We ran rVV10 on Ge2V2Te5 in P-3m1 and found that its average volume per atom is 27.2 Å³ per atom.
We ran rSCAN on cubic Mo (molybdenum) in Im-3m (+0.8% equibiaxial strain in (001)) and found that its average volume per atom is 15.8 Å³ per atom. As measured, unstrained Mo (Im-3m) has a volume of 15.58 Å³/atom (diffraction).
When trigonal Pt1 S1 Se1 in P-3m1 (ordered, space group P-3m1, 12% unlike pairs) is calculated with PBE+D3(BJ), the average volume per atom is 18.4 Å³ per atom.
We ran Stillinger-Weber (force field) on trigonal ordered Cd0.5Hg0.5Se0.5Te0.5 in P3m1 and found that its average volume per atom is 30.9 Å³ per atom.
When tetragonal La1 Li1 S8 W2 in I-4 is calculated with PET-MAD-S 1.6 (machine-learned potential), the average volume per atom is 23.8 Å³ per atom.
We ran rev-vdW-DF2 on trigonal ordered WSe0.5Te1.5 in P3m1 (ordered, space group P3m1, 7% unlike pairs) and found that its average volume per atom is 24.2 Å³ per atom.
We ran PBEsol on monoclinic As4 Fe4 Rb1 Sr1 in C2/m and found that its average volume per atom is 18.7 Å³ per atom.
When monoclinic ordered GaP0.25As0.5Sb0.25 in Pm is calculated with PBE, the average volume per atom is 24.5 Å³ per atom.
We ran r²SCAN on cubic Au1 Zn1 in Fd-3m and found that its average volume per atom is 16.1 Å³ per atom. Experimentally, Au1 Zn1 (Pm-3m) has a volume of 15.58 Å³/atom (diffraction).
We ran PET-OMat-S (machine-learned potential) on ZrSiC2 in P63mc and found that its average volume per atom is 13.6 Å³ per atom.
When trigonal ordered InSe0.25S0.75 in P-3m1 is calculated with PET-OMAD-S+D3(BJ) (machine-learned potential), the average volume per atom is 25.4 Å³ per atom.
When rhombohedral ordered In0.5Al1.5O3 in R3 (ordered, space group R3, 50% unlike pairs) is calculated with MACE-MPA-0 (machine-learned potential), the average volume per atom is 9.7 Å³ per atom.